[DFT (PBEsol)] Ti3Mn (Immm, #71), at 6 GPa: atomic volume = 14.1 Å³ per atom
[HSE06 hybrid DFT] TaIr (Cmmm): atomic volume = 15.9 Å³ per atom; vs observed: TaIr (Pmma): volume 15.47 Å³/atom (diffraction)
[DFT (PBEsol)] FeBe3 (P4/mmm, #123), +0.8% uniaxial strain along [110] (remark: not the ground state): atomic volume = 8.3 Å³ per atom
[r2SCAN meta-GGA] InGaNAs (Pm, #6): atomic volume = 19.0 Å³ per atom
[HSE06 hybrid DFT] Sc4Sb3Se (Cmmm, #65): atomic volume = 24.0 Å³ per atom
[DFT (PBEsol)] MnFe2Ga (Fm-3m, #225) (remark: not the ground state): atomic volume = 11.0 Å³ per atom
[HSE12s] La2InGa3Al4 (Amm2, #38), +1.6% uniaxial strain along [001]: atomic volume = 21.5 Å³ per atom
[optPBE-vdW] Sn2Te3 (C2/m, #12): atomic volume = 33.5 Å³ per atom
[r²SCAN+D3(BJ)] w-BN (P63mc), +0.5% biaxial strain in the (11-20) plane: atomic volume = 5.9 Å³ per atom; vs observed: unstrained BN (F-43m): volume 5.91 Å³/atom (diffraction)
[HSE06 hybrid DFT] Zr4Ta4CuAu3 (I4mm, #107): atomic volume = 18.8 Å³ per atom
[optB88-vdW] LiYRhSb (F-43m, #216): atomic volume = 18.6 Å³ per atom
[MS0] ScTi2PtN (I4/mcm, #140): atomic volume = 14.5 Å³ per atom
[MACE-MPA-0 (machine-learned potential)] CaMgTl2Br3Cl3 (P1) (remark: doubtful: the cells may differ in a second way, such as a distortion that only some of them made, so their differences needn't come from the stated change): atomic volume = 30.4 Å³ per atom
[HSE12s] PdNiGe (P4/nmm, #129), +0.75% biaxial strain in the (110) plane: atomic volume = 13.4 Å³ per atom
[GFN1-xTB (tight binding)] Ru (R-3m): atomic volume = 14.1 Å³ per atom; vs observed: Ru (P63/mmc): volume 13.57 Å³/atom (diffraction)
[DFT (PBEsol)] YLuPBiO8 (I-4m2, #119): atomic volume = 13.5 Å³ per atom
[DFT (PBEsol)] CaO2 (C2/c): atomic volume = 12.2 Å³ per atom
[r²SCAN+D3(BJ)] Sc2ZrN2 (R-3m, #166): atomic volume = 14.3 Å³ per atom
[r2SCAN meta-GGA] InAu2Sb (R-3m), +0.8% uniaxial strain along [1-100]: atomic volume = 22.9 Å³ per atom
[MS-PBEl] stannite-type Cu2CdSnS4: atomic volume = 21.6 Å³ per atom
[r2SCAN meta-GGA] FrLiZnTeSe (C2221, #20): atomic volume = 29.8 Å³ per atom
[r²SCANh] K3SeH (Pm-3m): atomic volume = 27.1 Å³ per atom
[SevenNet-0 (machine-learned potential)] NiAl2 (Fm-3m, #225): atomic volume = 14.9 Å³ per atom
[PET-OMAD-S (machine-learned potential)] TiReSi (P-62m, #189): atomic volume = 14.1 Å³ per atom
[r2SCAN meta-GGA] K3MoO3F3 (R3): atomic volume = 17.0 Å³ per atom
[WC] MoRu2Ni (P-6m2, #187), at 4.5 GPa: atomic volume = 13.1 Å³ per atom
[SCAN] TiCu2Al (Fm-3m): atomic volume = 13.3 Å³ per atom; vs observed: volume 13.66 Å³/atom (diffraction)
[HSE06 hybrid DFT] Sn4RuP4 (P1): atomic volume = 21.8 Å³ per atom
[PET-OMAD-S+D3(BJ) (machine-learned potential)] MgBi4O8 (P-1, #2): atomic volume = 14.7 Å³ per atom
[r²SCAN+D3(BJ)] OBr2 (I41/amd, #141): atomic volume = 23.8 Å³ per atom
[DFT (PBEsol)] K2CaZnSTe2 (Cm, #8): atomic volume = 32.4 Å³ per atom
[r2SCAN meta-GGA] HfZr2TiN4 (Pmmm, #47): atomic volume = 11.4 Å³ per atom